{"compound": "VWSi", "space_group": "F-43m", "method": "PBEsol", "density [g/cm³]": 8.736, "mean distance to the nearest neighbour [Å]": 2.532, "lattice constant a [Å]": 5.847, "mean distance from the W site to its 8 nearest neighbours [Å]": 2.532}
{"compound": "half-Heusler MgPdSb", "method": "PBEsol", "density [g/cm³]": 6.814, "mean distance to the nearest neighbour [Å]": 2.714, "lattice constant a [Å]": 6.267, "mean distance from the Pd site to its 8 nearest neighbours [Å]": 2.714, "lab value": "a = 6.283 Å (filled zincblende type)"}
{"compound": "zinc-blende GaP", "space_group": "F-43m", "system": "-0.75% biaxial strain in the (001) plane", "method": "PBEsol", "density [g/cm³]": 4.201, "mean distance to the nearest neighbour [Å]": 2.347, "shortest distance from Ga to its first shell of neighbours [Å]": 2.347, "longest distance from Ga to its first shell of neighbours [Å]": 2.347, "strain normal to the (001) plane [%]": 0.667, "lab value": "unstrained GaP (F-43m): density = 4.14 g/cm³"}
{"compound": "ZrVSi2", "space_group": "P4/mmm", "method": "PBEsol", "density [g/cm³]": 4.926, "mean distance to the nearest neighbour [Å]": 2.546, "lattice constant a [Å]": 3.623, "lattice constant c [Å]": 5.092, "mean distance from the Si site to its 6 nearest neighbours [Å]": 2.557}
{"compound": "MoGeSi", "space_group": "P4/nmm", "method": "PBEsol", "density [g/cm³]": 7.745, "mean distance to the nearest neighbour [Å]": 2.596, "lattice constant a [Å]": 3.243, "lattice constant c [Å]": 8.019, "mean distance from the Mo site to its 10 nearest neighbours [Å]": 2.653}
{"compound": "Zr2CN", "space_group": "P4/nmm", "system": "superlattice with a 2 + 2 repeat", "method": "PBEsol", "density [g/cm³]": 7.049, "mean distance to the nearest neighbour [Å]": 2.275, "lattice constant a [Å]": 3.259, "lattice constant c [Å]": 9.250, "mean distance from C to its 6 nearest neighbours [Å]": 2.300, "mean distance from N to its 6 nearest neighbours [Å]": 2.315}
{"compound": "Hf3ZrNi4Sn4", "space_group": "P-43m", "method": "PBEsol", "density [g/cm³]": 10.05, "mean distance to the nearest neighbour [Å]": 2.613, "lattice constant a [Å]": 6.043, "mean distance from Hf to its 4 nearest neighbours [Å]": 2.613, "mean distance from Zr to its 4 nearest neighbours [Å]": 2.627}
{"compound": "LaIn2", "space_group": "P63/mmc", "method": "PBEsol", "density [g/cm³]": 7.536, "mean distance to the nearest neighbour [Å]": 3.054, "lattice constant a [Å]": 4.994, "lattice constant c [Å]": 7.519, "mean distance from the La site to its 14 nearest neighbours [Å]": 3.489}
{"compound": "rock-salt SrS", "space_group": "Fm-3m", "system": "-0.5% [001] uniaxial strain", "method": "PBEsol", "density [g/cm³]": 3.753, "mean distance to the nearest neighbour [Å]": 2.969, "shortest distance from Sr to its first shell of neighbours [Å]": 2.969, "longest distance from Sr to its first shell of neighbours [Å]": 2.986, "mean transverse strain [%]": 0.066, "lab value": "unstrained SrS (cubic, Fm-3m): density = 3.7 g/cm³ (288 K)"}
{"compound": "BAl2As3", "space_group": "P3m1", "method": "PBEsol", "density [g/cm³]": 4.042, "mean distance to the nearest neighbour [Å]": 2.267, "lattice constant a [Å]": 3.801, "lattice constant c [Å]": 9.507, "mean distance from the B site to its 4 nearest neighbours [Å]": 2.233}
{"compound": "ScAl2N3", "space_group": "I-4m2", "method": "PBEsol", "density [g/cm³]": 3.344, "mean distance to the nearest neighbour [Å]": 1.942, "lattice constant a [Å]": 3.200, "lattice constant c [Å]": 13.67, "mean distance from the Sc site to its 4 nearest neighbours [Å]": 2.061}
{"compound": "CrB-type CaSi", "space_group": "Cmcm", "method": "PBEsol", "density [g/cm³]": 2.459, "mean distance to the nearest neighbour [Å]": 2.739, "lattice constant a [Å]": 4.469, "lattice constant b [Å]": 10.66, "lattice constant c [Å]": 3.864, "mean distance from the Ca site to its 15 nearest neighbours [Å]": 3.436, "lab value": "density = 2.39 g/cm³, a = 4.59, b = 10.795, c = 3.91 Å (diffraction, on the paper's own axes)"}
{"compound": "MoTaW2", "space_group": "P4/mmm", "method": "PBEsol", "density [g/cm³]": 16.73, "mean distance to the nearest neighbour [Å]": 2.749, "lattice constant a [Å]": 4.488, "lattice constant c [Å]": 3.177, "mean distance from the Mo site to its 8 nearest neighbours [Å]": 2.749}
{"compound": "Au2PdSn", "space_group": "P-6m2", "method": "PBEsol", "density [g/cm³]": 12.69, "mean distance from the Pd site to its 6 nearest neighbours [Å]": 2.735}
{"compound": "MoVC2", "space_group": "R-3m", "method": "PBEsol", "density [g/cm³]": 7.506, "mean distance to the nearest neighbour [Å]": 2.096, "lattice constant a [Å]": 2.989, "lattice constant c [Å]": 14.66, "mean distance from the Mo site to its 6 nearest neighbours [Å]": 2.153}
{"compound": "GaSb-I", "system": "+0.75% (110) biaxial strain", "method": "PBEsol", "density [g/cm³]": 5.521, "mean distance to the nearest neighbour [Å]": 2.651, "shortest distance from Sb to its first shell of neighbours [Å]": 2.651, "longest distance from Sb to its first shell of neighbours [Å]": 2.658, "strain normal to the (110) plane [%]": -0.444, "lab value": "unstrained GaSb (cubic, F-43m): density = 5.61 g/cm³"}
{"compound": "CaZn2O3", "space_group": "I4/mmm", "method": "r2SCAN", "density [g/cm³]": 5.397, "mean distance to the nearest neighbour [Å]": 2.083, "lattice constant a [Å]": 3.220, "lattice constant c [Å]": 12.98, "mean distance from the Ca site to its 6 nearest neighbours [Å]": 2.277}
{"compound": "L12 TiPd3", "system": "+1.6% [001] uniaxial strain", "method": "PBEsol", "density [g/cm³]": 10.49, "mean distance to the nearest neighbour [Å]": 2.720, "shortest distance from Ti to its first shell of neighbours [Å]": 2.720, "longest distance from Ti to its first shell of neighbours [Å]": 2.749, "mean transverse strain [%]": -0.530}
{"compound": "LaRu2Ge2", "space_group": "I4/mmm", "method": "PBEsol", "density [g/cm³]": 8.813, "mean distance to the nearest neighbour [Å]": 2.603, "lattice constant a [Å]": 4.270, "lattice constant c [Å]": 10.05, "mean distance from the Ge site to its 4 nearest neighbours [Å]": 2.430, "lab value": "a = 4.314, c = 10.129 Å (polycrystal, X-ray diffraction)"}
{"compound": "rock-salt BaS", "space_group": "Fm-3m", "system": "+0.5% biaxial strain in the (001) plane", "method": "r2SCAN", "density [g/cm³]": 4.213, "mean distance to the nearest neighbour [Å]": 3.205, "shortest distance from Ba to its first shell of neighbours [Å]": 3.205, "longest distance from Ba to its first shell of neighbours [Å]": 3.227, "strain normal to the (001) plane [%]": -0.178, "lab value": "unstrained BaS (Fm-3m): density = 4.25 g/cm³ (given as specific gravity)"}
{"compound": "Hg4TeSe3", "space_group": "P-43m", "method": "PBEsol", "density [g/cm³]": 7.970, "mean distance to the nearest neighbour [Å]": 2.690, "lattice constant a [Å]": 6.241, "mean distance from Te to its 4 nearest neighbours [Å]": 2.784, "mean distance from Se to its 4 nearest neighbours [Å]": 2.677}
{"compound": "CaLa3", "space_group": "Pm-3m", "method": "PBEsol", "density [g/cm³]": 5.362, "mean distance to the nearest neighbour [Å]": 3.684, "lattice constant a [Å]": 5.211, "mean distance from Ca to its 12 nearest neighbours [Å]": 3.684, "mean distance from La to its 12 nearest neighbours [Å]": 3.684}
{"compound": "rock-salt LuS", "space_group": "Fm-3m", "system": "+0.75% (001) biaxial strain", "method": "PBEsol", "density [g/cm³]": 9.075, "mean distance to the nearest neighbour [Å]": 2.650, "shortest distance from Lu to its first shell of neighbours [Å]": 2.650, "longest distance from Lu to its first shell of neighbours [Å]": 2.673, "strain normal to the (001) plane [%]": -0.137}
{"compound": "antifluorite Rb2Te", "system": "-3% [001] uniaxial strain", "method": "r2SCAN", "density [g/cm³]": 3.203, "mean distance to the nearest neighbour [Å]": 3.692, "shortest distance from Rb to its first shell of neighbours [Å]": 3.692, "longest distance from Rb to its first shell of neighbours [Å]": 3.692, "mean transverse strain [%]": 0.908, "lab value": "unstrained Rb2Te (phase not stated): density = 3.62 g/cm³ (pycnometric)"}